First-principles data

Ti7Sb (I4/mmm) by PET-MAD-S 1.6 (machine-learned potential) → lowest q = 0 optical phonon frequency ν_opt (minus sign if imaginary) 116.7 cm-1
PtB (I4/mmm), +1.8% shear deformation between [110] and [001] by r2SCAN-L → DOS within ~0.2 eV of EF 0.102 states/eV per atom
Cd4SSeTe2 (I-42m) by vdW-DF3-opt2 → harmonic average of the effective mass of holes over crystal directions 0.108 mₑ
Li2PtF6 (Fm-3m) by LDA → E_form -2.06 eV per atom
PbLaAlS4 (P21/m) by M11 → theoretical energy gap 7.68 eV
Sc8AsPS4 (Amm2) by MS-B86bl (remark: doubtful: it includes the strain energy of another functional's geometry) → E_form -1.49 eV per atom
Lu2Pt2In (P4/mbm), with the lattice vectors of Y2Pt2In by r2SCAN → theoretical energy gap 0.00 eV
NiTi2S4 (C2/m) by PBEsol → K0 105 GPa
Hf2WNi4Ge4 (Immm) by SOGGA11 → DOS within ~0.4 eV of EF 0.597 states/eV per atom
IrBiO4 (C2/c) by MACE-MPA-0 (machine-learned potential) → E_form -1.11 eV per atom
Ti2Al2C3 (C2/m) by PBEsol+DMFT → largest long-lived d-shell local moment in the paramagnetic state 0.083 μ_B, largest equal-time local magnetic moment of any d shell 1.494 μ_B, mass enhancement m*/m 1.064
Zr3Ga3Al2 (Pmmm) by PBEsol → ΘD (elastic) 413.1 K
C5H3I2N (Fmm2) by rVV10 → E_form -0.02 eV per atom
BaSiCl6 (Fm-3m) by HSE06 → theoretical minimum direct band gap 4.398 eV
MnGe4Se5 (Immm) by HSE06 (remark: doubtful: it includes the strain energy of another functional's geometry) → E_form -0.32 eV per atom
Au2ZnIn3 (Pn-3m), with the lattice vectors of Au2Al3Zn by HSE12s → theoretical energy gap 0.00 eV
VRuCoCd (P4mm) by PBEsol → cell volume per atom 13.7 Å^3/atom
ErZrCo2 (Fm-3m), ε_biax = -1.5% in the (110) plane by HSE06 → magnetization M 1.10 μB/atom
Co5Ni2Si2Ge2 (P3m1) by MACE-MPA-0 (machine-learned potential) → C44 52.15 GPa, Poisson's ratio from the Hill-averaged bulk and shear moduli 0.351, vL (polycrystal) 5.774 km s⁻¹, aggregate shear-wave velocity VS 2.763 km s⁻¹, ΘD (elastic) 405.9 K
Ge-I by LAK → cell volume per atom 24.3 Å^3/atom [measured: volume = 22.63 Å³/atom (298 K, diffraction)]
ScInGa2N4 (P4/mmm) by RPA@r2SCAN → E_form -0.45 eV per atom
Y3ZrRh4 (P4/mmm), ε_biax = -2% in the (001) plane by r2SCAN (remark: doubtful) → elastic strain energy 11.53 meV atom⁻¹
Ti4AlSiC2 (P-6m2) by PET-OMat-S (machine-learned potential) → C44 116.1 GPa, Poisson's ratio from the Hill-averaged bulk and shear moduli 0.195, vL (polycrystal) 8.466 km s⁻¹, aggregate shear-wave velocity VS 5.210 km s⁻¹, ΘD (elastic) 719.2 K
PtPdSi2 (P21/m), +3.6% biaxial strain in the (010) plane by r2SCAN → longest Pd–neighbour distance in the first coordination sphere 2.969 Å, strain component in the direction normal to (010) -4.557 %